Calculated properties

Formula; Space group; System; Theory; Remark; Result; experiment
HfCl2; P63/mmc; -; HSE06 hybrid DFT; -; calculated energy gap 1.38 eV; -
Li₅MgB₅; P6̄m2; -; r2SCAN meta-GGA; -; "density 1.68 g/cm^3; E_coh per atom 3.81 eV per atom; electronic density of states at the Fermi level N(E_F) 0.149 per eV per atom"; -
Gd₉Ti₆NbO₂₈; R3̄m; -; r2SCAN meta-GGA; the magnetic order is undecided; "largest atomic magnetic moment 6.84 μB; spontaneous magnetization 0.15 T; magnetic energy difference ΔE = E_other − E_FM (lowest-energy other order) -3 meV per magnetic atom"; -
LaIr₂B₂; Fddd; -; r2SCAN meta-GGA; -; compression modulus 197 GPa; -
Ni₂PdSn₄; R3̄m; spin-orbit: if heavy; Ziman's formula (on r2SCAN's electron-phonon coupling, with PBEsol's spin-orbit correction); -; (1/ρ)(dρ/dT) of the phonon-limited resistivity at room temperature in r2SCAN with any SOC correction 0.352 % per K; -
TlBaLaSc₂Se₂S₄; P1̄; (001) facet; r2SCAN meta-GGA; -; surface energy σ 0.50 J/m2; -
NdCu₂BS₄; P3₁21; (101̄4) facet; r2SCAN meta-GGA; 4f levels left out; ionization energy 5.23 eV; -
InTa₂Nb₆S₂₄; C2/m; -; vdW-DF-cx; -; calculated energy gap 0.00 eV; -
ErIn₂Ga₄; Cmmm; -; r2SCAN meta-GGA; 4f moments left out; net magnetic moment μ 0.00 μ_B/atom; -
BiInS₂; R3̄m; (101̄7) facet; r2SCAN+rVV10; perhaps lowered by a distortion; surface energy σ 0.30 J/m2; -
Ag₂AuGe₂Si₃P₆; Cm; -; r2SCAN meta-GGA; -; "elastic shear modulus 33 GPa; Young's modulus (Y) 88 GPa"; -
Na4GaVO4; R-3m; -; r2SCAN meta-GGA; -; compression modulus 60 GPa; -
Lu6HfO11; Cmc21; -; PBE0; -; "optical permittivity ε_opt 3.33; lowest optical phonon frequency at Γ 22 1/cm; highest phonon frequency at Γ with the non-analytical term correction 710 1/cm"; -
Mg3MoO6; R3; -; AMSET without the carriers' screening of phonons (r2SCAN's bands fitted to HSE06's, with spin-orbit coupling); -; "AMSET electron drift mobility at T = 900 K 0.0 cm²/(V s); maximum n-type power factor at 900 K (AMSET) 2.0 μW/(cm K²); Seebeck coefficient calculated with AMSET at 900 K and an electron concentration of 10¹⁹ cm⁻³ -630 μV K⁻¹; maximum figure of merit zT under electron doping at 900 K using an assumed lattice thermal conductivity 0.17; AMSET electron mobility along the second-best axis at 900 K 0.0 cm²/(V s); polar optical phonon scattering rate of electrons in the pure crystal at 900 K 1003.6 per ps"; -
C5A3 (pentacalcium trialuminate); -; -; r2SCAN meta-GGA; -; "elastic shear modulus 50 GPa; Young's modulus (Y) 130 GPa"; -
Sc₈C₃S₅; R3̄m; -; r2SCAN meta-GGA; -; net magnetic moment μ 0.00 μ_B/atom; -
Ge₂OsTe₂; P2₁/c; -; HSE06 hybrid DFT; -; calculated energy gap 0.76 eV; -
Zr₆CBr₁₂; R3̄; -; HSE06 hybrid DFT; -; "frequency of the highest-intensity Raman-active mode at the HSE06 level 280 1/cm; absolute Raman efficiency of the dominant line above 50 cm⁻¹ at the HSE06 level 2224.6 10⁻⁹ per cm and steradian; HSE06 Raman efficiency summed over all non-longitudinal modes above 50 cm⁻¹ 9274.6 10⁻⁹ per cm and steradian; integrated intensity of the strongest Raman mode normalized to the total spectral area, calculated with HSE06 24 %; frequency of the highest optical mode at Γ calculated with the HSE06 hybrid functional, neglecting LO–TO splitting 668 1/cm"; -
rock-salt calcium telluride; -; (100) facet; r2SCAN meta-GGA; -; surface energy σ 0.35 J/m2; -
vanadium monosulfide; P6₃/mmc; -; r2SCAN+rVV10; -; atomic volume 15.5 Å^3/atom; volume 14.21 Å³/atom (diffraction)
Ta₃WN₄; P6̄m2; -; r2SCAN meta-GGA; -; "r2SCAN electron-phonon resistivity at room temperature in the lowest-resistivity direction 27.71 μΩ·cm; resistivity anisotropy ρ_max/ρ_min (r2SCAN) 1.06; r2SCAN electron-phonon resistivity at 77 K in the Ziman approximation 2.35 μΩ·cm; temperature coefficient of resistivity (TCR) due to electron-phonon scattering at room temperature, calculated with r2SCAN 0.453 % per K; Drude relaxation time at room temperature (r2SCAN) 9.1 fs; ħω_p (r²SCAN) 4.36 eV"; -
IrSb; P6₃/mmc; (101̄0) facet; r2SCAN meta-GGA; -; electron work function 4.82 eV; -
MoB₂Te₄; P6̄m2; temperature: 300; r2SCAN+rVV10; -; "maximum directional lattice thermal conductivity at room temperature from the Boltzmann transport equation with r2SCAN 52.96 W/(m K); average lattice thermal conductivity κ_L at room temperature without isotope scattering (Boltzmann transport equation, r2SCAN) 46.81 W/(m K); four-phonon contribution to the total scattering rate of heat-carrying phonons at room temperature (BTE, r2SCAN) 4.0 %; phonon mean free path at which the normalized cumulative κ_L reaches 0.5 (BTE with r2SCAN, T = 300 K) 151.5 nm; κ_lat along the a axis at room temperature from the phonon Boltzmann equation in r2SCAN 52.96 W/(m K); κ_lat,b (300 K, BTE, r2SCAN) 52.96 W/(m K)"; -
TiMoC₂; C2/m; -; r2SCAN meta-GGA; -; compression modulus 288 GPa; -